First-principles data

Task: estimate the hybrid DFT (HSE06) result for InPb2NbO6 in P4/mmm.
Answer: calculated band gap 2.07 eV

Task: estimate the HSE06@PBE result for Zr3Si3N8 in #174 (using the Ge3Si3N8 cell parameters).
Answer: calculated band gap 2.15 eV

Task: estimate the GFN1-xTB (tight binding) result for Si5Ge3 in P-43m (-0.75% uniaxial strain along [110]).
Answer: calculated band gap 0.20 eV

Task: estimate the HSEsol result for Cs3Ti2CrF12 in Amm2.
Answer: calculated band gap 0.00 eV

In the lab, TiSrO3 (Pm-3m) shows a band gap of 3.2 eV (powder, photoelectrochemical photocurrent spectrum).
Q: What does WC give for tausonite (TiSrO3)?
A: The calculated band gap is 1.88 eV.

Task: estimate the DFT (PBEsol) result for Sc4YN5 in #12 (+1% (001) biaxial strain).
Answer: calculated band gap 0.00 eV

Q: What does PW91 give for Si2GeO6 in #21 (-1.6% (001) biaxial strain)?
A: The calculated band gap is 4.69 eV.

Task: estimate the hybrid DFT (HSE06) result for TlFe3Te3 in #176 (ε_[0001] = +1%, uniaxial).
Answer: calculated band gap 0.00 eV

Task: estimate the DFT (PBE) result for Cd3HgZn2S6 in Cm (+2.4% uniaxial strain along [100], other dimensions held).
Answer: calculated band gap 0.78 eV

Task: estimate the SCAN result for Ni9Mo2Ti in #160 (ε_[0001] = +1%, uniaxial).
Answer: calculated band gap 0.00 eV

Q: What does DFT (PBE) give for Al2BiLaO6 in #155 (under biaxial strain of -4.5% in the (0001) plane, other dimensions fixed)?
A: The calculated band gap is 2.92 eV.

Task: estimate the SCAN result for Sn4C3Ge in #156 (at 2 GPa).
Answer: calculated band gap 0.00 eV

Q: What does GLLB-SC give for Li2AsPS6 in #8 (+2% (100) biaxial strain)?
A: The calculated band gap is 2.85 eV.

Task: estimate the DFT (PBE) result for CdZnTe2 in #115 (using the ZnHgTe2 cell parameters).
Answer: calculated band gap 0.93 eV

Experiment gives SnO2 (phase not stated) a band gap of 3.6 eV (bulk, approximate).
Task: estimate the DFT (PBEsol) result for SnO2 in P42/nmc.
Answer: calculated band gap 0.67 eV

Task: estimate the optB88-vdW result for AlGaAsSb in #156 (strained +3.6% in shear between [1-100] and [0001]).
Answer: calculated band gap 0.00 eV

Task: estimate the DFT (PBEsol) result for Pb2Zr2Ca in #129.
Answer: calculated band gap 0.00 eV

Task: estimate the HSE06@PBE result for Cd2I3Cl in #166 (+0.8% (0001) biaxial strain).
Answer: calculated band gap 2.72 eV

In the lab, unstrained HfO2 (phase not stated) shows a band gap of 5.78 eV.
Task: estimate the WC result for HfO2 in P42/nmc (+2% biaxial strain in the (001) plane, other dimensions held).
Answer: calculated band gap 4.26 eV

In the lab, GaSb (P63mc) shows a band gap of 0.84 eV (nanostructure, monochromated valence EELS onset).
Task: estimate the DFT (PBEsol) result for wurtzite GaSb in #186 (remark: doubtful: so small a gap may close between the k-points).
Answer: calculated band gap 0.08 eV

In experiments on unstrained CdF2 (Fm-3m), the band gap is 8.0 eV (approximate value).
Q: What does HSE06@PBE give for fluorite CdF2 (under biaxial strain of -3.6% in the (001) plane, other dimensions fixed)?
A: The calculated band gap is 5.36 eV.

Experimentally, Zn2MgO3 (alloy, P63mc) has a band gap of 3.99 eV (film, optical transmission).
Q: What does HSE06@PBE give for Zn2MgO3 in #25?
A: The calculated band gap is 3.03 eV.

Q: What does PBE+D3(BJ) give for NbSTe in P-6m2 (+2.4% shear strain between [1-100] and [0001])?
A: The calculated band gap is 0.00 eV.

Task: estimate the TPSS result for Zr2CN in #12.
Answer: calculated band gap 0.00 eV

Task: estimate the DFT (PBEsol) result for Zn2SSe in #156 (under biaxial strain of -3.6% in the (0001) plane, other dimensions fixed).
Answer: calculated band gap 1.45 eV

Q: What does AM05 give for NbLaBa2O6 in #12 (-0.8% (010) biaxial strain)?
A: The calculated band gap is 3.05 eV.

As measured, SiO2 (quartz, P3121) at ambient pressure has a band gap of 9.0 eV (approximate).
Q: What does HSE06@PBE give for α-quartz SiO2 in #154 (at 3 GPa)?
A: The calculated band gap is 8.11 eV.

Q: What does HSE06@PBE give for SnHfGe2O8 in #82?
A: The calculated band gap is 3.78 eV.

Task: estimate the HSE06@PBE result for MoWO6 in #4 (-3% (001) biaxial strain).
Answer: calculated band gap 2.84 eV

Task: estimate the DFT (PBE) result for NbCrMo in P3m1 (on the lattice of NbWMo).
Answer: calculated band gap 0.00 eV

Q: What does DFT-LDA give for NbWTi2O8 in Pm (-0.5% biaxial strain in the (001) plane)?
A: The calculated band gap is 0.00 eV.

Task: estimate the PBE0@PBE result for SnGeN2 in #46 (-1.5% (001) biaxial strain).
Answer: calculated band gap 1.78 eV